1. ferroelectric LiNbO3, (11-20) facet, 10.3 Å slab: HSE06@PBE ionization energy 8.1 eV
2. Nb2CIn MAX phase, Mo(Nb), 1/16 substitution: r²SCAN+SOC density of states within about 0.4 eV of the Fermi level 0.435 states/eV per atom
3. MoWS4 (space group P-6m2, no. 187), As(S) (next to 3 W), 1/16 substitution: LDA (remark: doubtful: it includes the strain energy of another functional's geometry) substitution energy 2.2 eV
4. Cs4LiAgV2O8 (space group Cm, no. 8): GGA-PBEsol (remark: doubtful) mean electron mass 3.94 m_e
5. CdZnSnO4 (space group Imma), neutral O vacancy (next to 2 Cd, 1 Sn and 1 Zn), 28-atom cell: GGA-PBEsol mean outward shift of the defect site's first shell of neighbours 0.012 Å, largest shift of a host atom 0.423 Å
6. stannite-type Cu2MnSnS4: LAK density of states within about 0.4 eV of the Fermi level 0.028 states/eV per atom, spin polarisation near the Fermi level 1.75 %, largest spin moment on one atom 4.379 μB; vs experiment: ordered moment = 4.28 μB (single crystal, for Mn, 2 K, single-crystal neutron diffraction)
7. PbSe, (001) surface slab, ~9 Å thick, outermost Pb replaced by Sr: GGA-PBE calculated smallest direct gap 1.290 eV
8. K4ZnPAs (space group R3m, no. 160), (11-20) facet, 14.1 Å slab: PW91 electron affinity 1.8 eV
9. Sc3AlN4 (space group R-3m, no. 166): GGA-PBE calculated widest gap near the Fermi level 0.221 eV, calculated gap between filled and empty levels 0.221 eV
10. GaAs (space group P-3m1, no. 164), neutral As(Ga), As-rich case, periodic cell with 36 atoms: GGA-PBE defect formation energy 0.3 eV
11. Ta4Nb2CN5 (space group Pm, no. 6): PET-OMat-S (machine-learned potential) shear modulus (Hill average) 169.0 GPa, Young's modulus (Hill average) 426.1 GPa
12. diamond cubic Si (space group Fd-3m, no. 227), In(Si), 1/32 substitution: MACE-MPA-0 (machine-learned potential) substitution energy 1.1 eV
13. Tl3AsO4 (space group P63, no. 173), Sn(As), 1/4 substitution: AM05 (remark: doubtful: it includes the strain energy of another functional's geometry) substitution energy 2.1 eV
14. ThCr2Si2-type YIr2Si2: LDA lattice constant a 4.013 Å, lattice constant c 9.839 Å, density 11.10 g/cm³, mean distance to the nearest neighbour 2.515 Å, shortest distance between two atoms 2.374 Å; vs experiment: a = 4.048 Å (ThCr2Si2-type (low-temperature polymorph), 300 K, powder XRD)
15. TiNbO4 (space group I-4m2, no. 119), (100) facet, 7.8 Å slab: GGA-PBEsol density of states within about 0.2 eV of the Fermi level 0.188 states/eV per atom
16. GeSi3 (space group C2/m, no. 12), neutral Si(i), Ge-rich case, periodic cell with 32 atoms: GGA-PBE (remark: doubtful: it includes the strain energy of another functional's geometry) defect formation energy 3.8 eV
17. HfCoNiSi2 (space group C2/m, no. 12), neutral V(Si) (next to 1 Co, 3 Ni and 1 Si), 30 atoms/cell: GGA-PBEsol mean outward shift of the defect site's first shell of neighbours -0.161 Å, largest shift of a host atom 0.319 Å
18. FeNiB2, (010) surface slab, thickness t ≈ 9 Å (ordered-cell indices): GGA-PBE density of states within about 0.2 eV of the Fermi level 0.457 states/eV per atom
19. GeAsSe, neutral V(Ge) (site 1 of 2) in a sheet, 24 atoms per supercell, pure elements as reference: GGA-PBEsol defect formation energy 2.2 eV
20. Hf2Ti3N5 (space group I4/mmm, no. 139): GGA-PBEsol density of states within about 0.4 eV of the Fermi level 0.384 states/eV per atom
21. Si5C3 (space group P-43m): PET-OMat-S (machine-learned potential) volume 13 Å³/atom
22. normal spinel Mg2SnO4, In(Sn), 1/4 substitution: r²SCAN net spin moment of the cell 0.985 μB, largest spin moment on one atom 0.148 μB
23. Rb2PdC2 (space group P-3m1, no. 164), (11-20) facet, 10.7 Å slab: GGA-PBE electron affinity 0.5 eV
24. rock-salt InN (space group Fm-3m), (001) surface, 4.7 Å film: r²SCAN (remark: doubtful) work function 4.3 eV
25. MgZnSi2O6 (space group R3), Bi substituting for Mg, 1 in 4: AM05 (remark: doubtful: it includes the strain energy of another functional's geometry) substitution energy 8.4 eV
26. YSc2N3 (space group P-3m1, no. 164): PET-MAD-S 1.6 (machine-learned potential) energy of formation -2.1 eV/atom
27. Au2SO4 (space group Fddd, no. 70): MACE-MPA-0+D3(BJ) (machine-learned potential) energy of formation -0.8 eV/atom
28. rutile ZnF2 (space group P42/mnm), (110) surface, 13.6 Å film: r²SCAN electron affinity 4.8 eV
29. Mo4S5Te3 (space group P3m1, no. 156), Se(S) (site 1 of 5), 1/20 substitution: PBE+D3(BJ) substitution energy 0.4 eV
30. B4PN3 (space group P-43m, no. 215): PW91 (remark: doubtful: it includes the strain energy of another functional's geometry) energy of mixing from BN and BP in the F-43m structure 471.4 meV/atom
31. Sn2SbGaTe5 (space group P3m1, no. 156): HSE03 calculated band gap 0.0 eV
32. WGeSi (space group Ibam, no. 72), (100) facet, 8.0 Å slab: MACE-MPA-0 (machine-learned potential) surface energy 1.8 J/m2